Simulation summary

| crystal | symmetry | case | functional | result | lab value |
|---|---|---|---|---|---|
| LaV₂B₆ | Immm, #71 | - | r²SCAN | atomic volume 10.0 Å^3/atom | - |
| rutile HfO₂ | - | - | HSE | computed bandgap energy 5.65 eV | HfO2 (phase not stated): band gap = 5.65 eV (300 K) |
| TiMo₂C₂ | P3̄m1, #164 | - | GGA-PBEsol | atomic volume 11.2 Å^3/atom | - |
| Cu2MgHfO4 | C2/m | - | r2SCAN+U | magnetic moment per atom 0.00 μB per atom | - |
| ErCo₂B₂C | I4/mmm, #139 | - | r²SCAN | density 8.36 g cm⁻³; formation energy with respect to competing phases 26 meV per atom; electronic density of states at the Fermi level N(EF) 0.43 per eV per atom | - |
| Pd₃S₈ | R3̄, #148 | (31̄2̄1) slab | r²SCAN | surface energy per unit area 0.44 J/m^2 | - |
| ordered In₀.₂Al₀.₈N | P2₁, #4 | (101) slab | r2SCAN+rVV10 | surface energy per unit area 2.40 J/m^2 | - |
| CsAuSiP₂ | Cmme, #67 | temperature: 300 | Boltzmann equation in r2SCAN | mean phonon thermal conductivity at 300 K calculated with the r2SCAN functional 2.51 W m-1 K-1; lowest principal lattice thermal conductivity at 300 K from the phonon Boltzmann equation with r2SCAN force constants 0.56 W m-1 K-1; ratio of maximum to minimum directional lattice thermal conductivity at 300 K from the Boltzmann transport equation with the r2SCAN functional 8.86; average relative linewidth ⟨Γ/ω⟩ at 300 K from the r2SCAN phonon Boltzmann equation 1.80 %; Wigner coherence term as a fraction of the total lattice thermal conductivity at 300 K (r2SCAN, Boltzmann transport) 3.00 % | - |
| ordered Mg₀.₅Hg₀.₅SiAs₂ | I4̄, #82 | - | HSE | magnetic moment per atom 0.00 μB per atom | - |
| LuHfRhIr | F-43m | - | DFT-LDA | G-modulus 36 GPa; tensile modulus 103 GPa | - |
| Y₂MgAu₆ | I4/mmm, #139 | (116) slab | r²SCAN | work function 3.55 eV | - |
| LuCu₆Ta₇O₂₂ | P1̄, #2 | - | r2SCAN+U | magnetic moment per atom 0.00 μB per atom | - |
| SrCdO₂ | I4₁/amd, #141 | - | Boltzmann transport at a constant relaxation time (r2SCAN's bands fitted to HSE06's, with spin-orbit coupling) | maximum n-type power factor at 600 K (τ = 10 fs) 6.5 μW/(cm K²); maximum n-type power factor along the best axis at 600 K (τ = 10 fs) 8.2 μW/(cm K²); p-type power factor maximised over carrier concentration at 600 K for a 10 fs scattering time 113.9 μW/(cm K²); (S²σ)_max for hole doping along the highest-PF axis (CRTA, τ = 10 fs, T = 600 K) 158.5 μW/(cm K²); hole transport effective mass at 600 K and a carrier density of 10²¹ cm⁻³ 1.32 mₑ; Seebeck coefficient at 600 K and a hole concentration of 10²¹ cm⁻³ in the constant relaxation time approximation 231 μV K⁻¹ | - |
| PdAu2Po3Te3 | P31m | - | r²SCAN | magnetic moment per atom 0.00 μB per atom | - |
| CsBaSb | P-62m | - | HSE | computed bandgap energy 0.99 eV | - |
| ScAl₂MoO₆ | P3̄m1, #164 | - | r2SCAN+U | E_form -3.15 eV per atom | - |
| Sc₂WOs₃ | P6₃/mmc, #194 | (101̄1) slab | DFT-LDA | surface energy per unit area 2.84 J/m^2 | - |
| Sc3Hf3Os4Ir2 | P-3m1 | - | r²SCAN | bulk modulus K 211 GPa | - |
| ferberite (FeWO4) | P2/c | - | r2SCAN with the gap of HSE06, with independent particles | extinction coefficient k of the film at 193 nm 1.05; index of refraction of the film at 193 nm 2.56 | - |
| TaV₂P | Cmcm, #63 | (112) slab | r²SCAN | surface energy per unit area 2.63 J/m^2 | - |
| VSi₂ | F222, #22 | - | r²SCAN | bulk modulus K 188 GPa | VSi2 (P6222): bulk modulus = 167.2 GPa (single crystal, Hill average of measured single-crystal elastic constants) |
| GaGeTe₃ | R3m, #160 | - | r2SCAN+D4 | atomic volume 30.1 Å^3/atom | - |
| ZrNb3N4 | P-6m2 | - | r²SCAN | E_form -1.36 eV per atom | - |
| ZnSbAs | P4₁2₁2, #92 | temperature: 600, bands: hse06, carriers: electrons, doping: 19 | AMSET without the carriers' screening of phonons (r2SCAN's bands fitted to HSE06's, with spin-orbit coupling) | polar optical phonon scattering rate of electrons in the pure crystal at 600 K 10.3 per ps; n-type Seebeck coefficient S (10¹⁹ cm⁻³, 600 K, AMSET) -240 μV K⁻¹ | - |